First-principles data

Crystal & Symmetry & Case & Method & Remark & Result & experiment \\
\hline
C9H5N & P-1 & at 2 GPa & HLE16 & doubtful & directionally averaged hole effective mass (harmonic mean) 3.822 m_0 & - \\
Ba3Ge4 & Immm & - & DFT-PBEsol & - & average volume per atom 29.6 Å3/atom & Ba3Ge4 (Cmmm): volume = 31.12 Å³/atom (diffraction) \\
TaCo4Ge5 & P4/mmm & - & HISS & - & electronic DOS in a window of about ±0.2 eV centered on the Fermi energy 0.277 states/eV per atom; spin polarization ratio near the Fermi energy 17.04 %; highest spin magnetic moment among all atomic sites 1.278 μ_B & - \\
C2HfSi & R3m & under uniaxial strain of +1.5% in the [0001] direction & DFT-PBEsol & - & average volume per atom 13.0 Å3/atom & - \\
AlNiTi6 & Pm-3 & - & r2SCAN+rVV10 & - & electronic DOS in a window of about ±0.2 eV centered on the Fermi energy 1.227 states/eV per atom & - \\
AgMnRhSn & F-43m & - & DFT-PBEsol & - & min. optical phonon freq. at Γ (imag. as negative) 108.3 1/cm & - \\
Ag5SbTe4 & C2/m & - & DFT-PBEsol & - & average volume per atom 24.6 Å3/atom & - \\
Ir2P2Sr & I4/mmm & under uniaxial strain of +1.5% in the [110] direction & DFT-r2SCAN & - & lattice parameter a 3.970 Å; cell length c 11.95 Å; ρ_calc 9.422 g/cc; nearest-neighbor distance averaged over all atoms 2.544 Å; shortest Sr nearest-neighbour distance 3.262 Å; maximum distance from Sr to its first-shell neighbors 3.586 Å & - \\
Ba2SrIn3Ge3H3 & R3 & - & MS1 & - & average volume per atom 23.5 Å3/atom & - \\
MgPb4S5 & R-3m & - & DFT-HSE06 & - & calculated lowest direct band-gap energy E_dir 1.067 eV & - \\
CaGe2S3 & P-3m1 & - & HISS & - & ΘD (elastic) 427.2 K & - \\
C8H10 & Pbca & -3% biaxial strain in the (100) plane & PET-OMat-S+D3(BJ) (machine-learned potential) & - & E_strained − E_unstrained 0.608 meV per atom; average in-plane stress (tensile positive) -0.330 GPa & - \\